When HfRu (Pm-3m) is measured, the formation enthalpy is -183.6 kJ/mol (calorimetry). PBEsol gives B2 HfRu (Pm3̄m, no. 221) a heat of formation of -0.79 eV per atom.
PET-OMAD-S (machine-learned potential) predicts that Al₅InP₆ (P31m, no. 157) has a bulk modulus B0 of 79 GPa.
SevenNet-l3i5 (machine-learned potential) gives C-site B (site 2 of 3) in Ti₈C₅ (R3̄m, no. 166) (on 1 of 10 sublattice sites) a ΔE_sub of 1.22 eV.
PBE gives a (010)-oriented surface of orthorhombic cobalt ditelluride (Pnnm, no. 58) (12.6 Å thick film) a DOS within ~0.2 eV of EF of 0.511 states/eV per atom.
r2SCAN predicts that a (112̄0)-oriented surface of Ca₂SeTe (R3m, no. 160) (7.1 Å thick film) has an EA of 2.39 eV.
PET-OMat-S (machine-learned potential) gives ZnHgS₂ (P4̄m2, no. 115) a volume of 23.4 Å³/atom.
r2SCAN gives a sheet of InGa3Se4 a lattice parameter a of 3.829 angstrom, a b of 6.651 angstrom and a thickness d from the bottommost to the topmost atom of 5.035 angstrom.
r2SCAN gives a (100)-oriented surface of SnGe (Pmna, no. 53) (hydrogen-terminated film, 6.4 Å thick) a slab thickness between the outermost non-H nuclei of 4.468 angstrom and a shortest distance between non-H atoms of 2.451 angstrom.
PBEsol gives a neutral S-on-Se antisite in TaWS2Se2 (P-6m2) (24-atom cell, from the pure elements) (remark: doubtful: it includes the strain energy of another functional's geometry) a defect formation enthalpy ΔHf of -0.74 eV.
r2SCAN gives B1 vanadium carbide a DOS within ~0.2 eV of EF of 0.542 states/eV per atom and an average electron speed at the Fermi level of 4.873 10⁵ m/s.
PBEsol gives the neutral C self-interstitial in 15R-silicon carbide (R3m, no. 160) (40-atom simulation cell) a maximum host-atom displacement Δr_max of 0.612 angstrom.
r2SCAN+rVV10 gives a sheet of Hf2Sn2S3Se5 (Cm) (2 layers) a harmonic mean of the directional hole effective masses of 0.353 m0.
r2SCAN gives Ca₂VTaO₆ (P4/mmm, no. 123) (remark: doubtful: it includes the strain energy of another functional's geometry) a heat of formation of -3.12 eV per atom.
PBEsol gives Si-site As (site 4 of 5) in Sn₃Si₅ (P1, no. 1) (on 1 of 20 sublattice sites) a DOS within ~0.4 eV of EF of 0.214 states/eV per atom.
MEAM (force field) predicts that CoNi₂ (C2/m, no. 12) has a volume of 11.0 Å³/atom.
PBEsol gives NiCuO₄ (Imma, no. 74) (remark: doubtful) a DOS within ~0.4 eV of EF of 0.499 states/eV per atom and an electron spin polarization in an energy window around EF of 26.86 %.
MACE-MPA-0 (machine-learned potential) gives NbWTe₄ (Pmn2₁, no. 31) (remark: doubtful: it includes the strain energy of another functional's geometry) a heat of formation of -0.27 eV per atom.
MS2 gives Ti-site Nb in TiGeO₄ (C2/c, no. 15) (on 1 of 4 sublattice sites) a total magnetic moment per cell of 1 μB and a largest local magnetic moment (spin contribution) of 0.427 μB.
In the lab, the (110) surface of GaSb (F-43m) shows an ionisation energy of 4.91 eV ((110) face). revPBE gives a (110)-oriented surface of zinc-blende gallium antimonide (F4̄3m, no. 216) (6.6 Å thick film) an ionization potential of 4.39 eV.
PBEsol predicts that N-site C (next to 1 Al and 3 Ga) in InGaAlN₃ (P3m1, no. 156) (16.7% C doping) (remark: doubtful) has a total magnetic moment per cell of 0.158 μB and a largest local magnetic moment (spin contribution) of 0.046 μB.
PET-OMat-S (machine-learned potential) gives a (112̄0)-oriented surface of PdGa₂Al₂Ge (R3m, no. 160) (4.3 Å thick film) a specific surface energy of 0.72 J/m^2.
PET-OMAD-S (machine-learned potential) gives C-site P (site 1 of 2) in Si₂CGe (P3m1, no. 156) (on 1 of 8 sublattice sites) a ΔE_sub of -0.50 eV.
PBE predicts that a (112̄0)-oriented surface of AuCuSn₂ (P3̄m1, no. 164) (4.2 Å thick film) has a DOS within ~0.2 eV of EF of 0.598 states/eV per atom.
HSE06 predicts that a (0001)-oriented film of bismuth (thickness of about 8 Å, with substitution of the outermost Bi by Sn) (remark: doubtful: this k-mesh is coarse for a metal) has a work function φ of 4.32 eV.